At the r²SCAN+D3(BJ) level, a sheet of InGaO2 shows a formation energy from the elements of -1.34 eV/atom.
Measurements on CsO (Immm) find a formation enthalpy of -120.5 kcal/mol for Cs2O2, or -1.306 eV/atom. At the GGA-PBE level, CsO (Immm) (remark: doubtful: it includes the strain energy of another functional's geometry) shows a formation energy from the elements of -0.90 eV/atom.
According to PET-MAD-S 1.6 (machine-learned potential), Zn4TeSSe2 (P3m1) (3 + 3 superlattice) has a formation energy from the elements of -0.80 eV/atom.
At the SCAN level, NaLiTe (P4/nmm, No. 129) (remark: doubtful: it includes the strain energy of another functional's geometry) shows a formation energy from the elements of -1.14 eV/atom.
At the GGA-PBEsol level, AgCuNiIn (P4/mmm, No. 123) (1 + 1 superlattice) (remark: doubtful: it includes the strain energy of another functional's geometry) shows a formation energy from the elements of 0.02 eV/atom.
In the lab, YTaO4 (M' monoclinic, P2/c) shows a formation enthalpy of -2067 kJ/mol, or -3.571 eV/atom (powder, 298 K, oxide melt solution calorimetry with literature oxide enthalpies). According to PW91, YTaO4 (P21) (remark: doubtful: it includes the strain energy of another functional's geometry) has a formation energy from the elements of -3.30 eV/atom.
According to GGA-PBE, BaSrZrSnO₆ (Pmm2, No. 25) (2 + 2 superlattice) has a formation energy from the elements of -2.75 eV/atom.
According to GGA-PBE, Hf4CN (Cmmm) (1 + 1 superlattice) has a formation energy from the elements of -0.97 eV/atom.
According to PET-OMat-S (machine-learned potential), Ni₄PtGeSi₂ (Pmm2, No. 25) (2 + 2 superlattice) has a formation energy from the elements of -0.30 eV/atom.
At the SevenNet-l3i5 (machine-learned potential) level, CeCu₂SiGe (I4mm, No. 107) shows a formation energy from the elements of -0.54 eV/atom.
According to GGA-PBE, HfTiN (P4̄2₁m, No. 113) (2 + 2 superlattice) has a formation energy from the elements of -1.24 eV/atom.
According to GGA-PBEsol, TiPtSe2Te2 (P3m1) (1 + 1 superlattice) has a formation energy from the elements of -0.64 eV/atom.
Experiment gives InSb (F-43m) a formation enthalpy of -30.5 kJ/mol, or -0.158 eV/atom (298.15 K). According to PET-OMat-S (machine-learned potential), wurtzite InSb (P63mc) has a formation energy from the elements of -0.11 eV/atom.
According to revPBE, ScInGa₂O₆ (R3, No. 146) (1 + 1 superlattice) (remark: doubtful: it includes the strain energy of another functional's geometry) has a formation energy from the elements of -1.98 eV/atom.
According to GGA-PBEsol, CdZnAsI (R3m) has a formation energy from the elements of -0.23 eV/atom.
According to PET-OMat-S (machine-learned potential), CdHgZn₂Se₄ (P3m1, No. 156) (1 + 1 superlattice) has a formation energy from the elements of -0.53 eV/atom.
At the WC level, TiGeSi (F222) (remark: doubtful: it includes the strain energy of another functional's geometry) shows a formation energy from the elements of -0.54 eV/atom.
According to GGA-PBE, CdHgZnSe₃ (P3m1, No. 156) has a formation energy from the elements of -0.50 eV/atom.
According to LAK, MoSiC₂ (P6₃mc, No. 186) (remark: doubtful: it includes the strain energy of another functional's geometry) has a formation energy from the elements of 0.29 eV/atom.
At the vdW-DF-C09 level, Li2BiSbS4 (Pmma) (2 + 2 superlattice) shows a formation energy from the elements of -0.86 eV/atom.
According to rSCAN, Nb₄CN₂ (I4̄m2, No. 119) (remark: doubtful: it includes the strain energy of another functional's geometry) has a formation energy from the elements of -1.01 eV/atom.
At the SevenNet-0 (machine-learned potential) level, Na₂Ag₂TeSe (P4mm, No. 99) (1 + 1 superlattice) shows a formation energy from the elements of -0.59 eV/atom.
Experimentally, HfCo2 (Fd-3m) has a formation enthalpy of -118 kJ/mol (by direct synthesis calorimetry). According to PET-OMat-S (machine-learned potential), HfCo2 (Fd-3m) has a formation energy from the elements of -0.38 eV/atom.
According to GGA-PBE, NiPtPd2Si4 (Pm) (1 + 1 superlattice) has a formation energy from the elements of -0.55 eV/atom.